{"formula": "Mo4SSe7", "sg": "Pm", "case": "neutral Se vacancy (site 2 of 7), 24-atom cell, from the pure elements", "xc": "PBE+D3(BJ)", "E_f [eV]": 3.09}
{"formula": "tetragonal Ag₂BrCl", "sg": "P4/mmm, #123", "xc": "HSE06", "remark": "doubtful: it includes the strain energy of another functional's geometry", "excess enthalpy over a mechanical mixture of Fm3̄m AgCl and Fm3̄m AgBr [meV atom⁻¹]": 4.801}
{"formula": "monoclinic Sc₂InN₃", "sg": "C2/m, #12", "xc": "MACE-MPA-0 (machine-learned potential)", "average volume per atom [A^3/atom]": 11.9}
{"formula": "zincblende SnGe", "case": "(110) slab, 4.3-Å-thick slab passivated with hydrogen", "xc": "PBEsol", "ionization energy [eV]": 4.87}
{"formula": "monoclinic Si₂GeO₆", "sg": "C2, #5", "case": "neutral missing O atom (site 2 of 3), 36-atom supercell, elemental reference states", "xc": "PBE+D3(BJ)", "remark": "doubtful: it includes the strain energy of another functional's geometry", "E_f [eV]": 5.33}
{"formula": "orthorhombic WMoPt₂", "sg": "Pmm2, #25", "case": "Cr replacing Mo, sublattice concentration 1/8", "xc": "PBEsol", "D(E) averaged from about 0.4 eV below to about 0.4 eV above E_F [states/eV per atom]": 0.673}
{"formula": "monoclinic PtRhTe₄", "sg": "C2/m, #12", "xc": "PBE+D3(BJ)", "average volume per atom [A^3/atom]": 23.7}
{"formula": "Cu3Au-type TiZn₃", "xc": "PBEsol", "average volume per atom [A^3/atom]": 14.3, "experiment": "volume = 15.20 Å³/atom (diffraction)"}
{"formula": "tetragonal Fe₂CoNi₂", "sg": "I4/mmm, #139", "case": "(110) slab, 7.0 Å thin film", "xc": "MACE-MPA-0 (machine-learned potential)", "surface energy σ [J/m^2]": 2.46}
{"formula": "Y₂Si₃N₄O₃ melilite", "xc": "r2SCAN", "remark": "doubtful: it includes the strain energy of another functional's geometry", "E_form [eV/atom]": -2.38}
{"formula": "trigonal MgYAg", "sg": "P31m, #157", "case": "Ga replacing Ag (9-fold site), sublattice concentration 1/9", "xc": "PBEsol", "substitution energy E_sub [eV]": -0.73}
{"formula": "cubic LiAg₂Cd", "sg": "Fm3̄m, #225", "case": "(110) slab, 4.6 Å thin film", "xc": "PBEsol", "remark": "doubtful", "D(E) averaged from about 0.2 eV below to about 0.2 eV above E_F [states/eV per atom]": 0.366}